DFT results

* lanthanum oxytelluride (La2O2Te) (I4/mmm): HSE calculated bandgap 2.8 eV
* LuBiO4 (P2/c): r²SCAN0 calculated bandgap 3.1 eV
* Mg3CdO4 (P4/mmm), on the lattice of Mg3ZnO4: DFT-LDA calculated bandgap 1.7 eV
* hexagonal Sb2Te, +0.8% uniaxial strain along [1-100]: HSE06+D3(BJ) calculated bandgap 0.0 eV
* HfTaNbC3 (Imm2), -1.5% uniaxial strain along [100], other dimensions held: HSE calculated bandgap 0.0 eV
* HfAgNiCu (Pmmm): HSE calculated bandgap 0.0 eV
* Mg2Pb2SnS5 (R3m), +2.4% uniaxial strain along [0001], other dimensions held: HSE calculated bandgap 0.7 eV
* Cs2HfCl4Br2 (C2/m), +3% biaxial strain in the (100) plane: r²SCAN calculated bandgap 4.1 eV
* β-cristobalite-type GeO2 (I-42d), +2.4% uniaxial strain along [001], other dimensions held: DD-RSH-CAM calculated bandgap 8.6 eV [experimental value: unstrained GeO2 (rutile, P42/mnm): band gap 4.68 eV (10 K, optical absorption)]
* zinc aluminum sulfide (ZnAl2S4) (P-42m): r²SCAN calculated bandgap 3.5 eV [experimental value: ZnAl2S4 (spinel, Fd-3m): band gap 3.42 eV]
* ZrTiPd2Si2 (P-4m2): PBEsol+DMFT calculated bandgap 0.7 eV
* In4Al2AsPSb4 (C2): B3LYP calculated bandgap 0.6 eV
* TiPt2S3Se3 (P3m1), -1.5% biaxial strain in the (0001) plane: HISS calculated bandgap 0.9 eV
* Na3SbS2Se2 (Fmm2): HSE calculated bandgap 2.5 eV
* CsAgPdO2 (C2/m), on the lattice of CsKPdO2: HSE calculated bandgap 0.8 eV
* KNO3 (R3m): HSE calculated bandgap 5.0 eV
* cesium trifluorostannate (CsSnF3) (R3c): GGA-PBEsol calculated bandgap 3.6 eV
* ordered Mg0.5Hg0.5Se (P2_1/m): GW (G0W0@r²SCAN) calculated bandgap 1.5 eV
* SrMg2H6 (P-31m), -0.75% biaxial strain in the (11-20) plane: HISS calculated bandgap 4.5 eV
* ordered SnSi1.5Ge0.5C2 (R3m), at 1.5 GPa: HSEsol calculated bandgap 0.0 eV
* AlRhF6 (R-3), -1.5% uniaxial strain along [1-100]: HSE calculated bandgap 4.4 eV
* ordered Nb0.5Ta0.5S1.5Te0.5 (P3m1), on the lattice of NbVS3Te: HSE06+D3(BJ) calculated bandgap 0.0 eV
* VFeF6 (R-3), +2% biaxial strain in the (0001) plane, other dimensions held: MS-PBEl calculated bandgap 0.0 eV
* FrMnCl3 (P6_3/mmc): HSE (remark: not the ground state) calculated bandgap 4.4 eV
* Sc2O3 (Pbcn): r²SCAN+D3(BJ)+SOC calculated bandgap 4.2 eV [experimental value: Sc2O3 (cubic, Ia-3): band gap 6.0 eV]
* Cd3S2Se (R3m): PBE0 calculated bandgap 2.4 eV
* Ni3Pd (I4/mmm), on the lattice of Pt3Pd: HSE calculated bandgap 0.0 eV
* ordered In0.6Ga0.4As0.8Sb0.2 (R3m): HSE calculated bandgap 0.0 eV
* ordered Sn0.125Si0.875 (Amm2): HSE calculated bandgap 0.8 eV
* HfZrTiTeS5 (P1): HSE06+D3(BJ) calculated bandgap 0.8 eV
* NiPdAg2O4 (P2/m), +1% biaxial strain in the (001) plane: vdW-DF-cx calculated bandgap 0.0 eV
* HfTiMnRh (P4mm): HSE calculated bandgap 0.0 eV